Calculated properties

Crystal & Symmetry & Case & Theory & Remark & Result & experiment \\
\hline
O6 Pt1 Sr1 Te1 & No. 149 & -1.5% biaxial strain in the (0001) plane & DFT-r2SCAN & without LO-TO splitting & top zone-centre optical mode 683 cm-1 & - \\
calcium lead telluride CaPbTe2 & No. 166 & - & DFT-PBEsol & - & directional harmonic mean hole mass ⟨1/mh*⟩⁻¹ 0.249 m_e; Voigt–Reuss–Hill shear modulus 23.86 GPa; Hill-averaged Young's modulus 60.26 GPa; elastic stiffness c11 71.01 GPa; elastic stiffness c12 21.30 GPa & - \\
magnesium indium oxide Mg3In2O6 & No. 160 & - & r2SCAN+D3(BJ)-ATM & - & formation energy from the elements -2.36 eV/atom & - \\
Ge1 Te2 & No. 164 & - & DFT-r2SCAN & - & cell volume per atom 27.6 Å³ per atom & - \\
C1 N1 & No. 58 & -4.5% biaxial strain in the (010) plane & DFT-HSE06 & - & maximum first-shell C–neighbour separation r_max 1.589 Å; strain perpendicular to the (010) plane 2.813 % & - \\
ordered Ga0.75Al0.25Sb0.25As0.75 & No. 25 & - & DFT-HSE06 & - & electron effective mass m* 0.08 m_e & - \\
CuIrSiS4 & Imma & - & PET-OMat-S (machine-learned potential) & - & formation energy from the elements -0.53 eV/atom & - \\
ordered PtSe1.2Te0.8 & No. 156 & +1.5% uniaxial strain along [11-20] & r2SCAN+D3(BJ) & - & minimum optical phonon frequency ω_min at the Γ point (imaginary modes negative) 21.80 cm-1 & - \\
Nb3Pd intermetallic & No. 65 & - & PET-OMat-S (machine-learned potential) & - & cell volume per atom 17.5 Å³ per atom & - \\
ordered AgBTe0.5Se1.5 & No. 5 & - & DFT-r2SCAN & - & formation energy from the elements -0.06 eV/atom & - \\
ordered SnS0.8Se0.2 & No. 166 & - & DFT (LDA) & - & calculated Eg 0.00 eV & SnS0.8Se0.2 (alloy, orthorhombic, Pnma): smallest direct gap = 1.2 eV (film, UV-Vis transmission) \\
NbPd2 intermetallic & No. 71 & - & HSE03 & without LO-TO splitting & top zone-centre optical mode 198 cm-1 & - \\
TiNbWAl & P4mm & - & DFT-HSE06 & - & θD from elastic constants 378.5 K & - \\
BaAuIn5 intermetallic & No. 123 & - & DFT-PBEsol & - & density 8.137 g cm⁻³; ⟨dNN⟩ 3.028 Å; lattice parameter a 4.893 Å; unit-cell edge length c 7.744 Å; mean distance d_avg of the 8 nearest atoms from the Au site 2.885 Å & - \\
HfTiRh6 & P4/mmm & - & BLYP & - & mean density of states in a window of roughly ±0.2 eV centred on EF 0.996 states/eV per atom & - \\
magnesium molybdenum oxide MgMo2O4 & No. 227 & at 3 GPa & PBEsol+DMFT & - & largest persistent d-electron local moment in the paramagnet 0.382 μ_B; largest instantaneous d-electron local moment 1.759 μ_B; m*/m_band 1.469 & - \\